The point defect I_Te in Te2Se (P1) (1 in 18) was studied in LDA, where its theoretical gap between filled and empty levels equals 0.000 eV.

Within r²SCAN+rVV10, geikielite (MgTiO3) is found to have a theoretical widest gap near the Fermi level of 3.975 eV and a theoretical gap between filled and empty levels of 3.975 eV. Experimentally, it has a band gap of 3.7 eV (geikielite).

Within LDA, the point defect Re_Mo (site 3 of 3) in ordered W0.25Mo0.75S2 (Pmm2) (1 in 6) (remark: doubtful: it includes the strain energy of another functional's geometry) is found to have a substitution energy of 1.9 eV.

NiSi2 (Fm-3m) was studied in LDA, where its lattice constant a equals 5.355 Å. Experiment gives it a = 5.406 Å (cubic Fm-3m, diffraction).

wurtzite AlN (P63mc) was studied in PBE0@PBE, where its theoretical band gap equals 6.2 eV. When it is measured, the band gap is 6.28 eV (hexagonal, 0 K).

CdHgZn3S5(11-20) surface (R3m) (5.9 Å film) was studied in HSE06, where its theoretical smallest direct gap equals 2.823 eV.

Zr2AlC MAX phase(11-20) surface (8.2 Å film) was studied in GGA-PBEsol, where its mean distance to the nearest neighbour equals 2.313 Å, its distance between the film's outermost nuclei equals 6.458 Å and its shortest distance between two atoms equals 2.148 Å.

Within HSE06@PBE, the point defect V_S^× (site 5 of 7) in ordered WSe0.25S1.75 (Cm) (24-atom cell) is found to have a theoretical widest gap near the Fermi level of 1.011 eV and a theoretical gap between filled and empty levels of 1.011 eV.